Computed values

| compound | space group | system | theory | remark | result | lab value |
|---|---|---|---|---|---|---|
| marcasite ferrous disulfide | Pnnm, orthorhombic | - | GW (G₀W₀@PBE) | - | calculated smallest direct gap 1.321 eV | - |
| KNaH4N2 | Pm, monoclinic | - | PW91 | - | calculated smallest direct gap 1.899 eV | - |
| Y3InP4 | Pm-3m, cubic | - | DFT (PBEsol) | - | volume 21.9 Å³/atom | - |
| ScVMo2 | P2/m | -1.5% biaxial strain in the (010) plane | DFT (PBEsol) | - | d_max from V to its first coordination shell 3.151 Å; lattice strain perpendicular to the (010) planes 1.901 % | - |
| strontium tin oxide | P4/mbm, tetragonal | - | rigid-ion Morse (force field) | - | volume 13.4 Å³/atom | SrSnO3 (Pnma): volume 13.07 Å³/atom (diffraction) |
| hexagonal La2O2S | P-3m1 | +2.4% biaxial strain in the (10-10) plane, other dimensions held | DFT (PBEsol) | - | lowest Γ-point phonon frequency excluding acoustic modes (imaginary reported as negative) 95.96 cm^-1; mean clamped-ion dielectric constant 5.310; directionally averaged long-wavelength refractive index 2.304 | unstrained La2O2S (P-3m1): electronic permittivity 4.67; unstrained La2O2S (hexagonal, P-3m1): refractive index 2.2 (single crystal) |
| InGaAlP3 | Imm2, orthorhombic | - | PET-OMAD-S (machine-learned potential) | - | lowest Γ-point phonon frequency excluding acoustic modes (imaginary reported as negative) 67.99 cm^-1 | - |
| Y2TaAsO8 | Cm, monoclinic | - | PET-OMAD-S (machine-learned potential) | - | volume 12.1 Å³/atom | - |
| CoNiB | Fmmm, orthorhombic | at 16 GPa | SCAN | - | density of states within about 0.2 eV of the Fermi energy 0.723 states/eV per atom; near-EF spin polarization -36.91 %; largest on-site spin moment 1.180 μB | - |
| GeSi11 | P-4m2, tetragonal | +1.2% biaxial strain in the (001) plane | DFT (PBE) | - | electron band mass 0.27 mₑ | - |
| NaAuTe | P4/nmm, tetragonal | - | DFT-LDA | without LO-TO splitting | top zone-centre optical mode 176 cm^-1 | - |
| GaBP2 | P3m1 | +2% biaxial strain in the (0001) plane, other dimensions held | DFT (PBEsol) | - | lowest Γ-point phonon frequency excluding acoustic modes (imaginary reported as negative) 117.6 cm^-1 | - |
| Mo6PbSe4S4 | P-1, triclinic | -0.5% biaxial strain in the (001) plane | DFT (PBE) | - | volume 20.5 Å³/atom | - |
| La2SO6 | C2/c, monoclinic | +0.8% biaxial strain in the (010) plane | CHGNet 0.3.0 (machine-learned potential) | - | E_strained − E_unstrained 0.657 meV atom⁻¹; direction-averaged in-plane stress σip (positive for tension) 0.951 GPa | - |
| HfZr6TiN8 | P2/m, monoclinic | -3% uniaxial strain along [010] | DFT (PBEsol) | - | volume 11.3 Å³/atom | - |
| NbW3Se8 | Pmm2 | -1% uniaxial strain along [100] | r2SCAN+D3(BJ) | - | d_max from Se to its first coordination shell 2.589 Å; average Poisson strain 0.189 % | - |
| Ir7Pt | Cmmm, orthorhombic | +2.4% biaxial strain in the (010) plane | r2SCAN meta-GGA | - | unit cell dimension a 5.592 Å; length of lattice vector b 7.574 Å; cell parameter along the c axis 5.596 Å; mass density 21.59 g cm⁻³; mean nearest-neighbor separation 2.732 Å; shortest Pt–neighbor distance in the first coordination shell 2.750 Å | - |
| VSnSe4 | - | ultrathin sheet, -1% uniaxial strain along a shortest lattice vector | DFT (PBEsol) | - | total magnetic moment per atom 0.05 Bohr magnetons per atom | - |
| Al4PN3 | P-43m | - | HSE06 hybrid DFT | doubtful: the step to a band edge, which was taken from another method's bands, may not hold here | calculated smallest direct gap 0.626 eV | - |
| D022 zirconium trialuminide | - | - | DFT (PBE) | - | density of states within about 0.2 eV of the Fermi energy 0.345 states/eV per atom; avg. Fermi velocity vF 5.939 10⁵ m/s | - |
| K3SbTe4 | R3c, rhombohedral | -2.4% uniaxial strain along [11-20] | DFT (PBE) | - | cell parameter along the c axis 15.07 Å; mass density 3.841 g cm⁻³; mean nearest-neighbor separation 3.056 Å; shortest Te–neighbor distance in the first coordination shell 2.767 Å; d_max from Te to its first coordination shell 2.775 Å; average Poisson strain 1.009 % | - |
| Ga6NSb5 | Cm, monoclinic | - | r2SCAN meta-GGA | - | volume 25.4 Å³/atom | - |
| InGaAlSb3 | P3m1, trigonal | - | DFT (PBE) | - | mass density 4.955 g cm⁻³; mean nearest-neighbor separation 2.720 Å; unit cell dimension a 4.499 Å; cell parameter along the c axis 11.03 Å; mean Sb-site bond distance (CN = 4) 2.757 Å | - |
| YScIn2Al2N6 | P3m1 | +0.5% uniaxial strain along [0001] | PET-OMAD-S+D3(BJ) (machine-learned potential) | - | volume 11.0 Å³/atom | - |